Calculated properties

Measurements on Mo (Im-3m) find a density of 10.2 g/cm³ (bcc, 298 K) and a = 3.146 Å (X-ray powder camera). Within GGA-PBEsol, body-centered cubic Mo is found to have a density of 10.40 g/cm³, a mean NN distance of 2.710 Å, an a of 3.129 Å and a ⟨d_NN⟩ (Mo site, 8-fold coordination) of 2.710 Å.
Experiment gives ZrBa2O4 (I4/mmm) a = 4.205, c = 13.587 Å (diffraction). K2NiF4-type ZrBa₂O₄ was studied in GGA-PBEsol, where its density equals 6.152 g/cm³, its mean NN distance equals 2.238 Å, its a equals 4.173 Å, its cell parameter along the c axis equals 13.32 Å and its ⟨d_NN⟩ (Zr site, 6-fold coordination) equals 2.095 Å.
PtRh₃ in Pm3̄m, No. 221 was studied in GGA-PBEsol, where its density equals 15.09 g/cm³, its mean NN distance equals 2.696 Å, its a equals 3.813 Å, its mean bond length at the Pt site for 12-fold coordination equals 2.696 Å and its mean bond length at the Rh site for 12-fold coordination equals 2.696 Å.
WV₃ in Fm3̄m, No. 225 was studied in GGA-PBEsol, where its density equals 10.27 g/cm³, its mean NN distance equals 2.605 Å, its a equals 6.017 Å, its mean bond length at the V site for 8-fold coordination equals 2.605 Å and its mean bond length at the W site for 8-fold coordination equals 2.605 Å.
K₂HCl in P4/mmm, No. 123 was studied in GGA-PBEsol, where its density equals 1.736 g/cm³, its mean NN distance equals 3.015 Å, its mean bond length at the Cl site for 6-fold coordination equals 3.015 Å and its mean bond length at the H site for 6-fold coordination equals 3.015 Å.
Measurements on InLa (Pm-3m) find a = 3.985 Å (CsCl type, 298 K). Within GGA-PBEsol, B2 InLa is found to have a density of 7.131 g/cm³, a mean NN distance of 3.373 Å, an a of 3.895 Å and a ⟨d_NN⟩ (In site, 8-fold coordination) of 3.373 Å.
Within GGA-PBEsol, Li4ICl3 in Pm-3m is found to have a density of 2.845 g/cm³, a mean NN distance of 2.670 Å, an a of 5.341 Å, a mean bond length at the Cl site for 6-fold coordination of 2.670 Å and a mean bond length at the I site for 6-fold coordination of 2.670 Å.
Within r²SCAN, IrRuWTi in P4mm, No. 99 is found to have a density of 14.48 g/cm³, a mean NN distance of 2.571 Å, an a of 3.042 Å, a cell parameter along the c axis of 6.505 Å and a ⟨d_NN⟩ (Ir site, 14-fold coordination) of 2.899 Å.
When InP (F-43m) is measured, the density is 4.79 g/cm³ (300 K) and a = 5.869 Å (sphalerite, 298 K). Within GGA-PBEsol, zincblende InP is found to have a density of 4.760 g/cm³, a mean NN distance of 2.547 Å, an a of 5.882 Å and a ⟨d_NN⟩ (In site, 4-fold coordination) of 2.547 Å.
BiY₂As in P4/mmm, No. 123 was studied in GGA-PBEsol, where its density equals 7.064 g/cm³, its mean NN distance equals 3.004 Å, its mean bond length at the As site for 6-fold coordination equals 3.005 Å and its mean bond length at the Bi site for 6-fold coordination equals 3.005 Å.
GaAlAu in R3̄m, No. 166 (m/n superlattice, m = 2, n = 2) was studied in GGA-PBEsol, where its density equals 8.904 g/cm³, its mean NN distance equals 2.603 Å, its a equals 4.257 Å, its cell parameter along the c axis equals 20.94 Å, its mean bond length at the Ga site for 4-fold coordination equals 2.610 Å and its mean bond length at the Al site for 4-fold coordination equals 2.610 Å.
Within GGA-PBEsol, BAlP2 in P-4m2 is found to have a density of 2.646 g/cm³, a mean NN distance of 2.137 Å, an a of 3.476 Å, a cell parameter along the c axis of 10.36 Å and a ⟨d_NN⟩ (B site, 4-fold coordination) of 2.045 Å.
Experiment gives CuScO2 (R-3m) a = 3.22, c = 17.1 Å (3-layer polytype, powder). delafossite CuScO2 in R-3m was studied in GGA-PBEsol, where its density equals 4.657 g/cm³, its mean NN distance equals 1.888 Å, its a equals 3.199 Å, its cell parameter along the c axis equals 16.96 Å and its ⟨d_NN⟩ (Sc site, 6-fold coordination) equals 2.106 Å.
As measured, ScSi (Cmcm) has a density of 3.36 g/cm³ (CrB type) and a = 3.988, b = 9.882, c = 3.659 Å (powder, experimental cell quoted from ICSD 42946, on the paper's own axes). Within GGA-PBEsol, CrB-type ScSi in Cmcm, No. 63 is found to have a density of 3.433 g/cm³, a mean NN distance of 2.583 Å, an a of 3.951 Å, a cell length b of 9.832 Å, a cell parameter along the c axis of 3.637 Å and a ⟨d_NN⟩ (Sc site, 15-fold coordination) of 3.152 Å.
WVCS in R3m, No. 160 was studied in r²SCAN, where its density equals 9.411 g/cm³, its mean NN distance equals 2.189 Å, its a equals 3.162 Å, its cell parameter along the c axis equals 17.04 Å and its ⟨d_NN⟩ (S site, 6-fold coordination) equals 2.593 Å.
VTa in Pm3̄m, No. 221 was studied in GGA-PBEsol, where its density equals 12.53 g/cm³, its mean NN distance equals 2.712 Å, its mean bond length at the V site for 8-fold coordination equals 2.712 Å and its mean bond length at the Ta site for 8-fold coordination equals 2.712 Å.
As measured, unstrained HfN (cubic, Fm-3m) has a density of 13.8 g/cm³ (298 K). Within GGA-PBEsol, B1 HfN (-3.6% isotropic strain within the (110) plane) is found to have a density of 14.66 g/cm³, a mean NN distance of 2.170 Å, a shortest bond length from Hf to its first coordination sphere of 2.170 Å, a longest Hf bond length in the first coordination shell of 2.244 Å and a strain component in the direction normal to (110) of 2.845 %.
When Au (native gold, Fm-3m) is measured, the density is 19.3 g/cm³. Au in I4/mmm, No. 139 was studied in GGA-PBEsol, where its density equals 19.24 g/cm³ and its ⟨d_NN⟩ (Au site, 12-fold coordination) equals 2.886 Å.
As measured, SiC (6H, P63mc) has a density of 3.21 g/cm³. SiC in P6₃/mmc, No. 194 was studied in GGA-PBEsol, where its density equals 3.993 g/cm³, its mean NN distance equals 2.028 Å, its a equals 2.852 Å, its cell parameter along the c axis equals 4.735 Å and its smallest separation between any silicon atom and another atom equals 2.028 Å.
W₃Nb in P4/mmm, No. 123 was studied in GGA-PBEsol, where its density equals 16.66 g/cm³, its mean NN distance equals 2.753 Å, its a equals 4.498 Å, its cell parameter along the c axis equals 3.176 Å and its ⟨d_NN⟩ (W site, 8-fold coordination) equals 2.753 Å.
LiSr in Pm3̄m, No. 221 was studied in GGA-PBEsol, where its density equals 2.144 g/cm³, its mean NN distance equals 3.623 Å, its a equals 4.184 Å and its ⟨d_NN⟩ (Li site, 8-fold coordination) equals 3.623 Å.
Ga₃P₂Sb in I4̄m2, No. 119 was studied in GGA-PBEsol, where its density equals 4.793 g/cm³, its mean NN distance equals 2.423 Å, its a equals 4.006 Å, its cell parameter along the c axis equals 16.97 Å and its ⟨d_NN⟩ (Sb site, 4-fold coordination) equals 2.579 Å.
As measured, PbS (Fm-3m) has a density of 7.58 g/cm³ (galena, specific gravity) and a = 5.94 Å (cubic). galena (PbS) was studied in GGA-PBEsol, where its density equals 7.732 g/cm³, its mean NN distance equals 2.951 Å, its a equals 5.901 Å and its ⟨d_NN⟩ (Pb site, 6-fold coordination) equals 2.951 Å.
Within GGA-PBEsol, CoCuIn2 in Fm-3m is found to have a density of 9.540 g/cm³, a mean NN distance of 2.710 Å, an a of 6.259 Å and a ⟨d_NN⟩ (In site, 8-fold coordination) of 2.710 Å.
Within GGA-PBEsol, WIr2Cu in P4/mmm is found to have a density of 18.98 g/cm³, a mean NN distance of 2.644 Å, an a of 2.770 Å, a cell parameter along the c axis of 7.203 Å and a ⟨d_NN⟩ (Cu site, 12-fold coordination) of 2.675 Å.
NaNSiO in R3m, No. 160 was studied in r²SCAN, where its density equals 2.060 g/cm³, its mean NN distance equals 1.772 Å, its a equals 3.625 Å, its cell parameter along the c axis equals 17.23 Å and its ⟨d_NN⟩ (Si site, 2-fold coordination) equals 1.559 Å.
SnInAu in P4/nmm, No. 129 was studied in r²SCAN, where its density equals 9.734 g/cm³, its mean NN distance equals 2.873 Å, its a equals 4.685 Å, its cell parameter along the c axis equals 6.691 Å and its ⟨d_NN⟩ (Sn site, 4-fold coordination) equals 2.895 Å.
Na₄HF₃ in Pm3̄m, No. 221 was studied in GGA-PBEsol, where its density equals 2.463 g/cm³, its mean NN distance equals 2.329 Å, its a equals 4.658 Å, its mean bond length at the F site for 6-fold coordination equals 2.329 Å and its mean bond length at the H site for 6-fold coordination equals 2.329 Å.
Within GGA-PBEsol, Zn₂C in Fm3̄m, No. 225 is found to have a density of 7.033 g/cm³, a mean NN distance of 2.220 Å, an a of 5.128 Å and a ⟨d_NN⟩ (Zn site, 4-fold coordination) of 2.220 Å.
Experimentally, RhTe2 (Pa-3) has a density of 8.89 g/cm³ (pyrite, polycrystal, X-ray density from lattice parameter) and a = 6.441 Å (diffraction). pyrite-type RhTe₂ was studied in GGA-PBEsol, where its density equals 8.950 g/cm³, its mean NN distance equals 2.652 Å, its a equals 6.429 Å and its ⟨d_NN⟩ (Rh site, 6-fold coordination) equals 2.652 Å.
Within r²SCAN, In₂NSb in P4̄m2, No. 115 is found to have a density of 6.319 g/cm³, a mean NN distance of 2.393 Å, an a of 3.972 Å, a cell parameter along the c axis of 6.087 Å and a ⟨d_NN⟩ (Sb site, 4-fold coordination) of 2.797 Å.
When MgK2F4 (I4/mmm) is measured, the density is 2.88 g/cm³ (pycnometry) and a = 3.977, c = 13.16 Å (tetragonal). Within r²SCAN, layered perovskite MgK₂F₄ is found to have a density of 2.898 g/cm³, a mean NN distance of 2.166 Å, an a of 3.949 Å, a cell parameter along the c axis of 13.12 Å and a F-site bond distance averaged over the first neighbor shell of 1.981 Å.